First-principles data

r²SCAN gives AuAgPt₂ in #10 (-1% biaxial strain in the (001) plane) a D(E) averaged from about 0.2 eV below to about 0.2 eV above E_F of 0.418 states/eV per atom, an average v_F of 7.364 10⁵ m/s, a total energy per atom referenced to zero strain of 3.455 meV atom⁻¹ and an avg. in-plane stress (+ = tension) of -3.681 GPa.

GGA-PBEsol predicts that PdTiGe in #189 (+2.4% biaxial strain in the (0001) plane) has a lowest zone-centre optic mode frequency (negative when imaginary) of 77.91 cm^-1.

HSE06+D3 gives ordered GaTe₀.₅S₀.₅ in #186 (at 2 GPa) a relative change in volume ΔV/V_0 of -7.372 %.

DD-RSH-CAM+SOC gives YAg₅Ba₂Se₅S in #8 a computed electronic band gap of 2.24 eV.

HSE06+D3 gives N in #20 a computed minimum direct band gap of 9.734 eV. In experiments on N2 (Pa-3), the optical gap is 8.5 eV (film, 6 K, VUV absorption).

PBEsol0 predicts that BeMg3SeS3 in Cm has a computed electronic band gap of 4.53 eV.

vdW-DF predicts that AgZnZr in #129 has a D(E) averaged from about 0.2 eV below to about 0.2 eV above E_F of 0.626 states/eV per atom.

r²SCAN gives SnS₂ in #61 a V/N of 21.9 Å^3/atom.

SevenNet-l3i5 (machine-learned potential) predicts that Al₄InCuY in #123 has a lowest zone-centre optic mode frequency (negative when imaginary) of 19.37 cm^-1.

PBEsol+D3(BJ) predicts that ordered Ba₀.₅Ca₀.₅Te in #160 has a ΔH_f of -1.75 eV per atom.

r²SCAN gives RhTe₅ in #65 (at 1.5 GPa) a D(E) averaged from about 0.2 eV below to about 0.2 eV above E_F of 0.440 states/eV per atom.

GGA-PBEsol gives ordered Mg₀.₅Cd₀.₂₅Hg₀.₂₅Te in #156 an electron band mass of 0.07 m₀.

MACE-MPA-0 (machine-learned potential) predicts that ordered ZnAl₁.₅Ga₀.₅O₄ in #166 has a bulk modulus B of 184 GPa.

HSE06 predicts that BaB2SiTe6 in P1 (on the lattice of BaB2SiSe6) has a computed electronic band gap of 1.12 eV.

SevenNet-0 (machine-learned potential) gives GaAl₂YN₄ in #6 a Hill-averaged shear modulus G_H of 60.71 GPa, an aggregate Young's modulus Y (VRH) of 160.4 GPa, a Hill-averaged Poisson ratio of 0.321, a longitudinal wave velocity of the polycrystalline aggregate of 7.255 km s⁻¹, a transverse acoustic velocity v_T in polycrystalline form of 3.728 km s⁻¹ and a Debye temperature derived from elastic moduli of 531.9 K.

LDA gives InIr₂Sc in #225 a D(E) averaged from about 0.2 eV below to about 0.2 eV above E_F of 0.181 states/eV per atom, an average v_F of 4.399 10⁵ m/s, a c44 of 120.9 GPa, a Hill-averaged Poisson ratio of 0.347, a longitudinal wave velocity of the polycrystalline aggregate of 4.649 km s⁻¹ and a transverse acoustic velocity v_T in polycrystalline form of 2.247 km s⁻¹.

GGA-PBEsol predicts that AlIn₂N₂As in #156 has a bulk modulus B of 101 GPa.

GGA-PBEsol gives TiBi₂CaO₆ in #146 a hole effective mass m_h* harmonically averaged over directions of 2.252 m₀, a Hill-averaged shear modulus G_H of 34.67 GPa, an aggregate Young's modulus Y (VRH) of 92.49 GPa, a c11 of 182.0 GPa, a c12 of 124.5 GPa and a c13 of 48.96 GPa.

TM predicts that CoF3 in R-3c has a magnetic moment per atom of 0.89 Bohr magnetons per atom.

HSE06 predicts that SnAlLa in #187 has a D(E) averaged from about 0.2 eV below to about 0.2 eV above E_F of 0.141 states/eV per atom.

revPBE0 gives ordered Hg₀.₂₅Cd₀.₇₅Se₀.₅Te₀.₅ in #35 a computed minimum direct band gap of 1.635 eV.

r²SCAN gives Zn₂PdCa₂ in #71 a lattice parameter a of 4.631 Å, a b lattice parameter of 5.031 Å, a c-axis length of 9.354 Å, a volumetric mass density of 4.836 g/cm^3 and a mean nearest-neighbour distance of 2.759 Å.

r2SCAN-L gives SnCdCu₂SeSTe₂ in #8 a D(E) averaged from about 0.2 eV below to about 0.2 eV above E_F of 0.048 states/eV per atom.

GGA-PBEsol gives Pb2HgSnS4 in Pmm2 a lowest zone-centre optic mode frequency (negative when imaginary) of -36.57 cm^-1.